According to r²SCAN+rVV10 with independent particles and HSE06's gap, where absorption reaches 1 per μm, LiBaBS3 (space group #14) (remark: 0.78 eV above the gap) has a photon energy at which absorption reaches 1 per μm of 3.83 eV.

According to the Bethe-Salpeter equation (on r²SCAN's bands, from G0W0's gap), Li24(PO3)(PO4)7 (space group #8) (gap: G0W0) has a theoretical photon energy of the first bright exciton (counted from G0W0's gap) of 6.33 eV.

According to r²SCAN, TiMoB2O8 (space group #119) has a magnetic moment of 0.00 μB/atom.

At the r²SCAN+rVV10, averaged at 300 K level, Mn3Ge2Te5 (space group #164) shows a mean hole mass of 0.40 mₑ.

At the HSE06 level, AgAlO2 (silver aluminium oxide) (space group #194) shows a theoretical least direct gap of 4.09 eV.

According to r²SCAN, dilithium tungstate(IV) (temperature: 300) has a lattice thermal conductivity along c at 300 K by the Boltzmann equation in r2SCAN of 3.61 W/(m K).

At the phonons alone in r²SCAN, at 300 K level, SrRuP (space group #129) shows a mean free path of electrons at 300 K in r2SCAN of 10.4 nm.

At the r²SCAN+rVV10 level, Na4WMo3O14 (space group #4) shows a theoretical band gap of 2.63 eV.

Experiment gives ZrAs2 (Pnma) a volume of 18.87 Å³/atom (diffraction). At the r²SCAN level, ZrAs2 (zirconium diarsenide) (space group #129) shows a volume of 19.3 Å³/atom.

At the a learned potential, which relaxed it where DFT didn't level, LaRu2H6 (space group #191) shows a volume, as a learned potential alone relaxes it of 9.26 Å³ per atom, a formation energy, as a learned potential alone relaxes it of -0.192 eV per atom and an energy above rivals, as a learned potential alone relaxes it of 151 meV per atom.

At the r²SCAN level, Na5Bi2H (space group #8) shows a density of 3.94 g/cm³ and an energy above competing phases of 49 meV/atom.

According to r²SCAN, of the electrons alone, at long wavelengths, HoCuSnCl6 (space group #148) has a refractive index of 1.837 and a birefringence of 0.218.